Simulation summary

## γ-P3N5, P = 2 GPa
GGA-PBEsol results
first-shell P bond distance (max.): 1.743 Å
volume change: -1.742 %

## ordered W0.5Mo0.5 [Cmmm], -1.5% biaxial strain parallel to (010)
PET-OMAD-S (machine-learned potential) results
remark: without LO-TO splitting
highest-frequency Γ mode without LO–TO splitting: 250 cm-1

## lanthanum yttrium titanium oxide (LaYTi2O6) [P4/mmm]
GGA-PBE results
density of states within about 0.2 eV of the Fermi energy: 0.426 states/eV per atom

## ordered Ga0.5Al0.5P [P-4m2], -1.6% biaxial strain parallel to (100)
GFN1-xTB (tight binding) results
cell volume per atom: 21.4 A^3/atom

## Zn6GaSb [P-6m2]
PET-OMAD-S (machine-learned potential) results
elastic stiffness c11: 39.52 GPa
elastic stiffness c12: 97.13 GPa
elastic stiffness c13: 51.64 GPa
elastic stiffness c33: 120.6 GPa
elastic stiffness c44: -10.94 GPa

## zinc-blende CdTe
rSCAN results
cell volume per atom: 35.0 A^3/atom
measured: volume = 34.01 Å³/atom (diffraction)

## SnPbSi2Ge4 [I-4], +1% biaxial strain in the (001) plane
r²SCAN results
strain energy per atom: 1.718 meV atom⁻¹
average in-plane stress (tensile positive): 1.171 GPa

## Ti3Ga intermetallic [I4/mmm]
GGA-PBEsol results
density of states within about 0.2 eV of the Fermi energy: 0.922 states/eV per atom
mean carrier speed at the Fermi energy: 2.493 10⁵ m/s
isotropic shear modulus μ (Hill approximation): 67.27 GPa
Young's modulus E in the Hill approximation: 171.5 GPa
ΔE relative to P63/mmc: 13.16 meV atom⁻¹
Hill-averaged Poisson ratio: 0.275

## ScAlTe2H2 [Pmm2], at 16 GPa
GGA-PBEsol results
lattice parameter a: 3.363 Å
lattice constant b: 3.796 Å
lattice constant c: 6.453 Å
crystallographic density Dx: 6.636 g/cc
avg. NN distance rNN: 2.196 Å
distance from hydrogen to the closest atom in its first coordination shell: 1.898 Å

## TiSiC2 [P63mc], +3% biaxial strain parallel to (0001)
PET-OMAD-S (machine-learned potential) results
cell volume per atom: 11.9 A^3/atom

## silver nickel lead oxide (AgNiPbO4) [Imma]
PBE+U results
net spin moment: 0.14 μ_B/atom

## ZrCrN2 [P4/mmm]
MACE-MPA-0 (machine-learned potential) results
remark: without LO-TO splitting
highest-frequency Γ mode without LO–TO splitting: 485 cm-1

## lithium indium oxide (LiInO2) [I41/amd], +3.6% biaxial strain parallel to (100)
DFT-LDA results
calculated E_gap: 1.66 eV
measured: LiInO2 (I41/amd): optical gap = 4.0 eV (from a Tauc plot, at an unstated temperature, by diffuse reflectance, on a powder)

## MnPtGa [P63/mmc], -1% uniaxial strain along [1-100]
GGA-PBEsol results
density of states within about 0.2 eV of the Fermi energy: 0.576 states/eV per atom
spin polarisation in the vicinity of the Fermi level: -31.42 %
maximum local spin moment: 3.262 μB
strain energy per atom: 0.706 meV atom⁻¹
uniaxial stress (tension positive): -1.616 GPa

## Ga2Al5P2As5 [R3m]
GGA-PBE results
harmonic mean of the directional hole effective masses: 0.218 m_e

## aluminum zirconium carbide (Al4ZrC4) [P-3m1], -1% uniaxial strain parallel to [1-100]
PET-MAD-S 1.6 (machine-learned potential) results
cell volume per atom: 11.8 A^3/atom

## ordered Al0.25Ga0.75Te0.375Se0.375S0.25 [Pm]
PBEsol+D3(BJ) results
calculated E_gap: 0.83 eV

## Al2CS [P3m1], using the Ga2CS cell parameters
GGA-PBEsol results
remark: doubtful
elastic stiffness c11: 208.0 GPa
elastic stiffness c12: 57.23 GPa
elastic stiffness c33: 121.0 GPa
Hill-averaged Poisson ratio: 0.210
aggregate compressional wave velocity VP: 7.714 km/s

## lithium scandium sulfide (LiScS2) [R-3m], -3% biaxial strain in (0001), no Poisson relaxation
PET-OMAD-S+D3(BJ) (machine-learned potential) results
strain energy per atom: 17.28 meV atom⁻¹
average in-plane stress (tensile positive): -5.997 GPa

## strontium aluminum zirconium oxide (SrAl2ZrO6) [Imm2], +0.8% biaxial strain parallel to (001)
RPBE results
CBM effective mass: 1.27 m_e

## indium hafnium oxide (In2Hf2O7) [Fd-3m], P = 6 GPa
HSE06@PBE results
calculated E_gap: 1.88 eV

## tin mercury selenide (SnHgSe2) [P4/mmm], P = 1.5 GPa
DFT-LDA results
density of states within about 0.2 eV of the Fermi energy: 0.254 states/eV per atom
mean carrier speed at the Fermi energy: 7.881 10⁵ m/s

## ordered AlP0.25As0.5Sb0.25 [Pmm2], +1% biaxial strain parallel to (001)
GGA-PBEsol results
calculated E_gap: 0.63 eV

## iron rhodium nitride (Fe3RhN) [Pm-3m]
DFT-LDA results
cell volume per atom: 10.2 A^3/atom

## NiAl2 intermetallic [I4/mmm], +0.5% biaxial strain parallel to (001)
r²SCAN results
density of states within about 0.2 eV of the Fermi energy: 0.255 states/eV per atom
mean carrier speed at the Fermi energy: 8.038 10⁵ m/s

## fcc Ag
LAK results
density of states within about 0.2 eV of the Fermi energy: 0.274 states/eV per atom
mean carrier speed at the Fermi energy: 14.45 10⁵ m/s

## ordered SnZr0.5Ti0.5O3 [P4/mmm], using the Pb2ZrTiO6 cell parameters
LDA+U results
calculated E_gap: 1.55 eV

## ordered Sn0.2Si0.8C [P3m1], +1.5% biaxial strain parallel to (0001)
GGA-PBEsol results
lattice parameter a: 3.223 Å
lattice constant c: 13.01 Å
crystallographic density Dx: 4.130 g/cc
avg. NN distance rNN: 1.907 Å
distance from silicon to the closest atom in its first coordination shell: 1.848 Å
first-shell Si bond distance (max.): 1.957 Å

## TiCu3O4 [P2/m], at 3 GPa
GGA-PBEsol results
net spin moment: 0.12 μ_B/atom

## AuCuSn2 intermetallic [Pnnm], +3% biaxial strain parallel to (100)
DFT-LDA results
density of states within about 0.2 eV of the Fermi energy: 0.361 states/eV per atom

## InAl5P2As4 [Pmm2]
SCAN results
harmonic mean of the directional hole effective masses: 0.283 m_e

## cadmium titanium tin oxide (Cd2TiSnO6) [R3], +2% biaxial strain in (0001), no Poisson relaxation
GGA-PBEsol results
average in-plane stress (tensile positive): 7.543 GPa